* BaOsFeO₆ (#149), (112̄0) surface, 7.6 Å thick: vdW-DF-C09 calculated band gap 0.00 eV
* TlFeBr₃ (#62), (0 0 1) surface, 15.1 Å thick: DFT (PBEsol) calculated band gap 0.00 eV
* Y3C (R-3m): HSE06 hybrid DFT calculated band gap 0.00 eV
* Li₆S₂Se (#139): HSE06 hybrid DFT calculated band gap 4.08 eV
* MgNa₂SiSe₄ (#42): HSE12 calculated band gap 2.78 eV
* MgSn4Te5 (R-3m), (11-20) surface, 6.6 Å film: HSE03 calculated band gap 0.18 eV
* TiS₃ (#63), 2D form, 3 ML: DFT-LDA (remark: doubtful: the gap is so narrow that the bands may be crossed or inverted) calculated band gap 0.08 eV; vs experiment: bulk TiS3 (P21/m): band gap = 0.9 eV (77 K, photocurrent spectroscopy)
* Zr₄NiGa (#97), (1 0 0) surface, 6.7 Å thick: DFT-LDA calculated band gap 0.00 eV
* CaIn₂Ir₄Sn₄ (#121): r²SCAN+SOC calculated band gap 0.00 eV
* Nb₆Mo₆Pb₂SiGe (#146): HSE06 hybrid DFT calculated band gap 0.00 eV
* CsH (#194), (101̄0) surface, 14.9 Å thick: SCAN+rVV10 (remark: doubtful) calculated band gap 2.04 eV; vs experiment: CsH (Fm-3m): band gap = 4.4 eV (at zero pressure)
* PdGeS₂Se (#12): r²SCAN+rVV10 calculated band gap 1.23 eV
* HfTa₅Mo₆ (#71), (0 0 1) surface, 13.6 Å thick: r2SCAN meta-GGA calculated band gap 0.00 eV
* Ta₂Pd₃ (#139), (1 1 0) surface, 6.0 Å thick: HSEsol calculated band gap 0.00 eV
* Ba₂ZnIn (#139): SCAN+rVV10 calculated band gap 0.00 eV
* Cd3SnSe4 (I-42m), (100) surface, 15.6 Å film: HISS calculated band gap 0.71 eV
* GeSi₃ (#59), (0 0 1) surface, d_slab = 5.5 Å, hydrogen termination: WC calculated band gap 1.95 eV
* Ag₃AuHg₄S₄ (#2): HSE06 hybrid DFT calculated band gap 1.73 eV
* Ga₂SeS₄ (#87): HSE06 hybrid DFT calculated band gap 3.07 eV
* Zn₃S₂Se (#36), (1 1 0) surface, 7.6 Å thick: HSE06 hybrid DFT calculated band gap 3.56 eV
* Ca₂SiS₄ (#70), (0 1 0) surface, 11.9 Å thick: GW (G0W0 from PBEsol) calculated band gap 4.81 eV
* CoAu2Zn5 (I4/mmm), (100) surface, 5.9 Å film: HSEsol calculated band gap 0.00 eV
* Ca₂SnS₄ (#55): r²SCAN+D3(BJ) calculated band gap 1.11 eV; vs experiment: Ca2SnS4 (orthorhombic): band gap = 2.32 eV
* Ti3Mo2Al (P4/mmm): SCAN+rVV10 calculated band gap 0.00 eV